Compound  Space group  System  Method  Remark  Result  measured
dilithium oxide (Li2O)  P42/mnm  biaxial ε∥ = +2%, (001) plane  DFT-PBEsol  doubtful  average κL at 300 K 18.73 W/mK; mean phonon thermal conductivity κph at 300 K, excluding phonon-isotope scattering 19.39 W/mK  -
ordered Sn0.5Ge0.5O2  Pnc2  -  PET-MAD-S 1.6 (machine-learned potential)  -  average κL at 300 K 12.39 W/mK; mean phonon thermal conductivity κph at 300 K, excluding phonon-isotope scattering 12.66 W/mK  -
AuGaS2  R-3m  -  DFT-r2SCAN  doubtful  average κL at 300 K 8.392 W/mK; phonon thermal conductivity along the c-axis at 300 K 13.93 W/mK; mean phonon thermal conductivity κph at 300 K, excluding phonon-isotope scattering 8.431 W/mK  -
BeZnSe2  P3m1  -1.5% uniaxial strain along [0001]  PET-MAD-S 1.6 (machine-learned potential)  -  average κL at 300 K 23.25 W/mK; lattice thermal conductivity perpendicular to the c axis at 300 K 25.21 W/mK; phonon thermal conductivity along the c-axis at 300 K 19.32 W/mK; mean phonon thermal conductivity κph at 300 K, excluding phonon-isotope scattering 25.64 W/mK  -
SrTa2O6  C2/m  -  PET-OMAD-S (machine-learned potential)  -  average κL at 300 K 6.556 W/mK; mean phonon thermal conductivity κph at 300 K, excluding phonon-isotope scattering 6.565 W/mK  -
ordered Mg0.75Zn0.25O  Cmmm  pressure: 8 GPa  DFT-r2SCAN  -  average κL at 300 K 29.45 W/mK; mean phonon thermal conductivity κph at 300 K, excluding phonon-isotope scattering 31.18 W/mK  -
CsNaSe4Y2  P-6m2  -  DFT-r2SCAN  -  average κL at 300 K 2.347 W/mK; lattice thermal conductivity perpendicular to the c axis at 300 K 3.147 W/mK; phonon thermal conductivity along the c-axis at 300 K 0.745 W/mK; mean phonon thermal conductivity κph at 300 K, excluding phonon-isotope scattering 2.366 W/mK  -
AlAs3Ga3P  R3m  -  PET-MAD-S 1.6 (machine-learned potential)  -  average κL at 300 K 28.22 W/mK; lattice thermal conductivity perpendicular to the c axis at 300 K 32.90 W/mK; mean phonon thermal conductivity κph at 300 K, excluding phonon-isotope scattering 28.76 W/mK  -
ordered Mg0.8Zn0.2O  Immm  pressure: 8 GPa  PET-OMAD-S (machine-learned potential)  -  average κL at 300 K 22.24 W/mK; mean phonon thermal conductivity κph at 300 K, excluding phonon-isotope scattering 23.51 W/mK  -
Al3P2As  P-4m2  at 2 GPa  PET-OMat-S+D3(BJ) (machine-learned potential)  -  average κL at 300 K 36.90 W/mK; lattice thermal conductivity perpendicular to the c axis at 300 K 42.67 W/mK; phonon thermal conductivity along the c-axis at 300 K 25.36 W/mK; mean phonon thermal conductivity κph at 300 K, excluding phonon-isotope scattering 36.90 W/mK  -
wurtzite BeSe  P63mc  -  PET-OMAD-S (machine-learned potential)  -  average κL at 300 K 91.67 W/mK; lattice thermal conductivity perpendicular to the c axis at 300 K 92.42 W/mK; phonon thermal conductivity along the c-axis at 300 K 90.16 W/mK; mean phonon thermal conductivity κph at 300 K, excluding phonon-isotope scattering 207.2 W/mK  -
wurtzite CdSe  P63mc  -0.5% biaxial strain in the (0001) plane  PET-OMat-S (machine-learned potential)  -  average κL at 300 K 8.473 W/mK; lattice thermal conductivity perpendicular to the c axis at 300 K 7.874 W/mK; phonon thermal conductivity along the c-axis at 300 K 9.671 W/mK; mean phonon thermal conductivity κph at 300 K, excluding phonon-isotope scattering 8.657 W/mK  unstrained CdSe (hexagonal, P63mc): thermal conductivity = 0.09 W/(cm K), thermal conductivity = 6.9 W/(m K) (single crystal, along c); unstrained CdSe (hexagonal, point group 6mm, P63mc): thermal conductivity = 6.2 W/(m K) (single crystal, in the basal plane, 293 K)
ordered Mg0.75Zn0.25Te  P-43m  -  PET-OMat-S+D3(BJ) (machine-learned potential)  -  average κL at 300 K 7.654 W/mK; mean phonon thermal conductivity κph at 300 K, excluding phonon-isotope scattering 7.875 W/mK  -
AsGaInP  I212121  -  PET-OMAD-S (machine-learned potential)  -  average κL at 300 K 15.77 W/mK; mean phonon thermal conductivity κph at 300 K, excluding phonon-isotope scattering 15.84 W/mK  -
Hf3N2O3  Cmcm  -  PET-OMAD-S (machine-learned potential)  -  average κL at 300 K 14.49 W/mK; mean phonon thermal conductivity κph at 300 K, excluding phonon-isotope scattering 14.55 W/mK  -
Al2InP2Sb  I-4m2  pressure: 8 GPa  PET-OMat-S (machine-learned potential)  -  average κL at 300 K 14.61 W/mK; lattice thermal conductivity perpendicular to the c axis at 300 K 16.82 W/mK; mean phonon thermal conductivity κph at 300 K, excluding phonon-isotope scattering 14.69 W/mK  -
HgS6Te2Zn7  P3m1  biaxial ε∥ = +1%, (0001) plane  PET-OMat-S+D3(BJ) (machine-learned potential)  -  average κL at 300 K 3.050 W/mK; lattice thermal conductivity perpendicular to the c axis at 300 K 3.817 W/mK; phonon thermal conductivity along the c-axis at 300 K 1.514 W/mK; mean phonon thermal conductivity κph at 300 K, excluding phonon-isotope scattering 3.114 W/mK  -
InGa3Sb3As  P3m1  -  PET-OMat-S (machine-learned potential)  -  average κL at 300 K 5.534 W/mK; lattice thermal conductivity perpendicular to the c axis at 300 K 6.227 W/mK; phonon thermal conductivity along the c-axis at 300 K 4.149 W/mK; mean phonon thermal conductivity κph at 300 K, excluding phonon-isotope scattering 5.581 W/mK  -
HgZnSTe  I212121  +1.5% uniaxial strain along [001]  PET-MAD-S 1.6+D3(BJ) (machine-learned potential)  -  average κL at 300 K 1.331 W/mK; mean phonon thermal conductivity κph at 300 K, excluding phonon-isotope scattering 1.342 W/mK  -
magnesium germanium nitride (MgGeN2)  R-3m  biaxial ε∥ = +3%, (10-10) plane  PET-OMAD-S (machine-learned potential)  -  average κL at 300 K 12.17 W/mK; lattice thermal conductivity perpendicular to the c axis at 300 K 13.68 W/mK; phonon thermal conductivity along the c-axis at 300 K 9.162 W/mK; mean phonon thermal conductivity κph at 300 K, excluding phonon-isotope scattering 12.60 W/mK  -
CdNaRbSe2  I-4m2  -  DFT-r2SCAN  -  average κL at 300 K 0.801 W/mK; lattice thermal conductivity perpendicular to the c axis at 300 K 1.000 W/mK; phonon thermal conductivity along the c-axis at 300 K 0.403 W/mK; mean phonon thermal conductivity κph at 300 K, excluding phonon-isotope scattering 0.805 W/mK  -
rhombohedral lanthanum aluminium oxide  R-3c  biaxial ε∥ = +0.8%, (10-10) plane  PET-MAD-S 1.6 (machine-learned potential)  -  average κL at 300 K 9.031 W/mK; lattice thermal conductivity perpendicular to the c axis at 300 K 8.611 W/mK; phonon thermal conductivity along the c-axis at 300 K 9.871 W/mK; mean phonon thermal conductivity κph at 300 K, excluding phonon-isotope scattering 9.039 W/mK  unstrained LaAlO3 (R-3c): thermal conductivity = 0.32 W/(cm K) (single crystal, substrate at superconducting YBCO bolometer operating temperature), thermal conductivity = 9 W/(m K) (295 K)
skutterudite iridium triantimonide  -  -  PET-MAD-S 1.6 (machine-learned potential)  -  average κL at 300 K 13.07 W/mK; mean phonon thermal conductivity κph at 300 K, excluding phonon-isotope scattering 13.17 W/mK  thermal conductivity = 9 W/(m K) (skutterudite, 300 K)
As2Be2KLi  P-3m1  -  DFT-PBEsol  doubtful: two programs disagree under PBEsol  average κL at 300 K 3.802 W/mK; lattice thermal conductivity perpendicular to the c axis at 300 K 5.335 W/mK; phonon thermal conductivity along the c-axis at 300 K 0.735 W/mK; mean phonon thermal conductivity κph at 300 K, excluding phonon-isotope scattering 3.816 W/mK  -
yttrium vanadate (YVO4)  P4/nbm  -  PET-OMat-S (machine-learned potential)  -  average κL at 300 K 4.071 W/mK; mean phonon thermal conductivity κph at 300 K, excluding phonon-isotope scattering 4.074 W/mK  YVO4 (I41/amd): thermal conductivity = 7 W/(m K) (single crystal, along a, undoped, approximate literature average)
normal spinel magnesium gallium oxide  -  -  DFT-PBEsol  -  average κL at 300 K 21.63 W/mK; mean phonon thermal conductivity κph at 300 K, excluding phonon-isotope scattering 21.86 W/mK  thermal conductivity = 16.26 W/(m K) (spinel, single crystal, 298 K)
BTe  P-3m1  -  PET-MAD-S 1.6+D3(BJ) (machine-learned potential)  -  average κL at 300 K 48.35 W/mK; lattice thermal conductivity perpendicular to the c axis at 300 K 69.92 W/mK; phonon thermal conductivity along the c-axis at 300 K 5.228 W/mK; mean phonon thermal conductivity κph at 300 K, excluding phonon-isotope scattering 77.53 W/mK  -
Ag2GaInTe4  I-4  -  PET-MAD-S 1.6 (machine-learned potential)  -  average κL at 300 K 1.882 W/mK; lattice thermal conductivity perpendicular to the c axis at 300 K 1.907 W/mK; phonon thermal conductivity along the c-axis at 300 K 1.831 W/mK; mean phonon thermal conductivity κph at 300 K, excluding phonon-isotope scattering 1.888 W/mK  -
ZnTiF6  R-3  -  DFT-r2SCAN  doubtful: two programs disagree under PBEsol  average κL at 300 K 3.631 W/mK; lattice thermal conductivity perpendicular to the c axis at 300 K 3.259 W/mK; phonon thermal conductivity along the c-axis at 300 K 4.376 W/mK; mean phonon thermal conductivity κph at 300 K, excluding phonon-isotope scattering 3.641 W/mK  -
2H-copper aluminum dioxide  P63/mmc  biaxial ε∥ = +1%, (11-20) plane  PET-OMat-S (machine-learned potential)  -  average κL at 300 K 39.65 W/mK; lattice thermal conductivity perpendicular to the c axis at 300 K 38.03 W/mK; phonon thermal conductivity along the c-axis at 300 K 42.90 W/mK; mean phonon thermal conductivity κph at 300 K, excluding phonon-isotope scattering 40.11 W/mK  unstrained CuAlO2 (delafossite, R-3m): thermal conductivity = 3.5 W/(m K) (298 K, bulk material)
3R-gallium monoselenide  -  -  PET-OMAD-S+D3(BJ) (machine-learned potential)  -  average κL at 300 K 13.21 W/mK; lattice thermal conductivity perpendicular to the c axis at 300 K 18.35 W/mK; phonon thermal conductivity along the c-axis at 300 K 2.946 W/mK; mean phonon thermal conductivity κph at 300 K, excluding phonon-isotope scattering 13.79 W/mK  GaSe (P-6m2): thermal conductivity = 2 W/(m K) (single crystal, along c, 300 K, read from curves of Guseinov & Rasulov 1966); GaSe (phase not stated): thermal conductivity = 9 W/(m K) (in the basal plane)
zinc-blende GaN  F-43m  at 4 GPa  PET-OMat-S (machine-learned potential)  -  average κL at 300 K 226.3 W/mK; mean phonon thermal conductivity κph at 300 K, excluding phonon-isotope scattering 321.2 W/mK  GaN (phase not stated) at ambient pressure: thermal conductivity = 2.1 W/(cm K) (298 K, high-quality single crystal)